Formula & Symmetry & Method & Remark & Computed energy gap [eV] & experiment \\
\hline
MgAl$_8$O$_{12}$(NO$_3$)$_2$ & P$\bar{3}$, trigonal & HSE & - & 3.16 & - \\
calcium metavanadate & C2/c, monoclinic & r²SCAN+U & - & 3.56 & - \\
MgSnP2 & I-42d & HSE & - & 2.10 & - \\
LuZn$_3$Hf$_3$F$_{21}$ & P42$_1$2, tetragonal & PBE0 & - & 9.29 & - \\
Y$_3$ScO$_6$ & R$\bar{3}$, rhombohedral & r²SCAN & - & 5.20 & - \\
LuBi3O6 & Pc & r²SCAN & - & 2.92 & - \\
potassium trifluoromethanolate & P$\bar{3}$m1, trigonal & r²SCAN+rVV10 & - & 6.80 & - \\
ZrTi$_5$N$_6$ & C2/m, monoclinic & r²SCAN & - & 0.00 & - \\
Au2InAlTe4 & I-4 & HSE & - & 0.57 & - \\
M-neodymium orthoniobate & - & HSE & 4f levels left out & 5.28 & - \\
trigonal yttrium oxide fluoride & - & r²SCAN & - & 5.50 & band gap 7.2 eV (powder) \\
Mg2BC & P63/mmc & r²SCAN & - & 0.00 & - \\
barium diselenide & C222$_1$, orthorhombic & HSE & - & 1.62 & - \\
dipotassium pentaselenide & Cmcm, orthorhombic & r²SCAN+rVV10 & - & 0.69 & - \\
Gd2FeOsB4 & P21/m & r²SCAN & - & 0.00 & - \\
Li$_4$Al$_3$Ti$_3$Nb$_5$O$_{25}$ & Cm, monoclinic & HSE & - & 3.09 & - \\
CuAgP4 & P21 & HSE & - & 1.47 & - \\
W$_{15}$O$_{37}$N$_3$ & C2/m, monoclinic & r²SCAN & - & 0.00 & - \\
CuGaGeSiAs$_4$ & I$\bar{4}$, tetragonal & r²SCAN & - & 0.64 & - \\
AgScTe$_2$ & P$\bar{4}$2$_1$m, tetragonal & HSE & - & 1.02 & - \\
Tl$_2$HgS$_4$ & I$\bar{4}$2d, tetragonal & HSE & - & 1.05 & - \\
BaTeF$_6$ & P2$_1$/c, monoclinic & HSE & - & 6.57 & - \\
C7H12 & P-1 & HSE06+D3 & - & 4.39 & - \\
tellurium(IV) oxide & Pbcn, orthorhombic & HSE06+D3 & - & 4.06 & TeO2 (P41212): optical gap 3.5 eV \\